Cs2Cu(SO4)2·6H2O Tutton's salt: calculated and measured properties

Volume. Calculations give 11.72 Å³/atom with DFT (r2SCAN) and 11.34 Å³/atom with r2SCAN+U+rVV10. Measurements give 11.78 Å³/atom (293 K, diffraction).